DFT results

With vdW-DF3-opt2, we obtain for cubic FeO₄V₂ an incompressibility of 190 GPa. Calculations on monoclinic LaO₄P with HSE06+D3 yield an incompressibility of 122 GPa. Measurements on it find a bulk modulus of 99 GPa (monazite). Calculations on B₂CNi₂Y in No. 139 with revPBE yield an incompressibility of 175 GPa. As measured, it has a bulk modulus of 180 GPa (body-centred tetragonal borocarbide, single crystal, resonant ultrasound spectroscopy). Calculations on Fe₅O₁₂Y₃ in No. 230 with revPBE+D3 yield an incompressibility of 148 GPa. In experiments on Fe5O12Y3 (Ia-3d), the bulk modulus is 163.1 GPa (garnet, single crystal, 298 K, from single-crystal stiffnesses). Calculations on inverse spinel In₂MgS₄ in No. 74 with LAK yield an incompressibility of 74 GPa. Calculations on body-centered cubic Na with optB86b-vdW yield an incompressibility of 8 GPa. Experimentally, it has a bulk modulus of 6.815 GPa (bcc). Calculations on chalcopyrite CdP₂Si with DFT-LDA yield an incompressibility of 88 GPa. In the lab, it shows a bulk modulus of 97 GPa (chalcopyrite). Calculations on Ta in No. 229 with optB86b-vdW yield an incompressibility of 205 GPa. As measured, it has a bulk modulus of 190 GPa (298 K). Calculations on CKN in No. 59 with RPBE yield an incompressibility of 12 GPa. As measured, CKN (NaCl type, Fm-3m) has a bulk modulus of 14.3 GPa. With BLYP, we obtain for orthorhombic Al₂O₁₂W₃ an incompressibility of 71 GPa. Calculations on gamma-Ge3N4 in Fd-3m with MS2 yield an incompressibility of 253 GPa. When it is measured, the bulk modulus is 295 GPa (powder, high-pressure equation of state). Calculations on CsCl-type CoTi with RPBE yield an incompressibility of 154 GPa. As measured, CoTi (Pm-3m) has a bulk modulus of 154 GPa. With DFT (PBE), we obtain for scheelite GeHfO₄ an incompressibility of 210 GPa. Experiment gives GeHfO4 (I41/a) a bulk modulus of 242 GPa (high-pressure angle-dispersive powder X-ray diffraction). With LAK, we obtain for Ni₃Sn₄ in No. 12 an incompressibility of 94 GPa. With optB86b-vdW, Reuss's bound, as under hydrostatic pressure, we obtain for β-GaS in No. 194 an incompressibility of 29 GPa. As measured, it has a bulk modulus of 37 GPa. With vdW-DF3-opt2, we obtain for neighborite (F₃MgNa) an incompressibility of 73 GPa. When it is measured, the bulk modulus is 75.7 GPa (perovskite, 298 K, adiabatic, Voigt-Reuss-Hill average). Calculations on NaCrSi2O6 in C2/c with vdW-DF2 yield an incompressibility of 116 GPa. Experimentally, it has a bulk modulus of 134 GPa (with a fitted pressure derivative of 2.0, by high-pressure x-ray diffraction, on a single crystal). Calculations on cubic F₃KMn with PBE+D3 yield an incompressibility of 62 GPa. When it is measured, the bulk modulus is 64.89 GPa (perovskite, single crystal, 298 K, adiabatic, ultrasonic pulse). Calculations on AlB2-type B₂Hf in No. 191 with r²SCAN0 yield an incompressibility of 266 GPa. In the lab, it shows a bulk modulus of 210 GPa (298 K, derived from measured Young's and shear moduli; common value for TiB2, ZrB2 and B2Hf). Calculations on CsCl-type MgY with r²SCAN0 yield an incompressibility of 46 GPa. In experiments on it, the bulk modulus is 42 GPa (Voigt average from measured stiffnesses). Calculations on cubic CrN with r²SCAN+D3 yield an incompressibility of 274 GPa. When CrN (Fm-3m) is measured, the bulk modulus is 257 GPa (powder, 300 K, synchrotron X-ray diffraction in a large-volume press). With AM05, we obtain for CaF2 in Fm-3m an incompressibility of 81 GPa. Experimentally, it has a bulk modulus of 82.74 GPa. With revPBE+D3, Reuss's bound, as under hydrostatic pressure, we obtain for C₂K₂MgO₆ in No. 166 an incompressibility of 47 GPa. Experimentally, it has a bulk modulus of 57 GPa (single crystal, synchrotron single-crystal XRD in a diamond-anvil cell). With r²SCAN0, we obtain for gillespite I (BaFeO₁₀Si₄) an incompressibility of 93 GPa. When BaFeO10Si4 (P4/ncc) is measured, the bulk modulus is 62 GPa (gillespite I (tetragonal), single crystal, isothermal, static compression).